Simulation summary

gallium aluminum nitride GaAl₃N₄ (C2/m), -1% biaxial strain in the (001) plane; SevenNet-0+D3(BJ) (machine-learned potential); ΔE vs. the undeformed cell 2.523 meV per atom; mean in-plane stress (negative in compression) -4.096 GPa
PbSnO2S (P4/mmm); DFT-PBE (remark: doubtful); density of states within about 0.2 eV of the Fermi energy 0.052 states/eV per atom
zinc bismuth bromide Zn₂BiBr (R-3m); DFT-PBE; V/N 25.8 Å³/atom
lead tin sulfide Pb₂SnS₃ (P-3m1); PET-OMat-S (machine-learned potential); C44 42.04 GPa; Poisson's ratio from the Hill-averaged bulk and shear moduli 0.289; longitudinal wave velocity of the polycrystalline aggregate 3.677 km/s; shear sound speed (polycrystalline) 2.004 km/s; Debye temperature from elastic wave velocities 223.7 K
zirconium tin sulfide ZrSn₃S₈, two-dimensional structure, +0.75% uniaxial strain in its plane, at right angles to a shortest lattice vector; PBE0@PBE; calculated smallest direct gap 2.809 eV
hafnium niobium oxide HfNbO₄ (R-3m); DFT-PBEsol; V/N 10.3 Å³/atom
rubidium lead oxide Rb₂PbO₃ (Cmc2₁); DFT-PBE; a 11.16 Å; b-axis lattice constant 7.466 Å; lattice parameter c 6.143 Å; volumetric mass density 5.532 g/cm^3; nearest-neighbor distance averaged over all atoms 2.372 Å; distance from oxygen to the closest atom in its first coordination shell 2.055 Å; vs observed: a = 10.838, b = 7.494, c = 6.011 Å (diffraction, on the paper's own axes); Rb2PbO3 (Pnma): density = 5.69 g/cm³ (directly measured, not X-ray density)
hafnium carbide (P6₃mc); DFT-PBE; V/N 15.0 Å³/atom
Pb2SSe (R-3m), +1.5% uniaxial strain along [0001]; DFT-PBE; avg. transverse strain ε_T -0.491 %
lanthanum aluminate (I4/mcm); GW (G0W0 from PBEsol); calculated smallest direct gap 5.084 eV; vs observed: LaAlO3 (R-3c): band gap = 5.6 eV (single crystal, optical measurement)
Mn-Co-Ni compound MnCoNi₂ (R3m); DFT-PBEsol; density of states within about 0.2 eV of the Fermi energy 1.123 states/eV per atom; spin polarisation of the electronic states near the Fermi level -43.08 %; largest atomic spin magnetic moment 3.179 Bohr magnetons
HfZrN (Cmmm), -1.6% biaxial strain in the (100) plane; DFT-PBEsol; a 7.536 Å; b-axis lattice constant 7.491 Å; lattice parameter c 3.195 Å; volumetric mass density 10.45 g/cm^3; nearest-neighbor distance averaged over all atoms 2.216 Å; distance from nitrogen to the closest atom in its first coordination shell 2.212 Å
V₂SnGeH₂ (Pmm2); DFT-PBE; calculated E_gap 0.00 eV
yttrium scandium nitride YSc₄N₅ (R-3m); PET-MAD-S 1.6 (machine-learned potential); V/N 11.9 Å³/atom
ideal β-cristobalite germanium dioxide, at 1.5 GPa; GLLB-SC (remark: doubtful); directionally averaged hole effective mass (harmonic mean) 2.188 m_0
lithium palladium chromium oxide Li₂PdCrO₄ (C2/m); PBE+U; a 10.77 Å; b-axis lattice constant 5.929 Å; lattice parameter c 5.855 Å; lattice parameter β (conventional cell) 122.8 °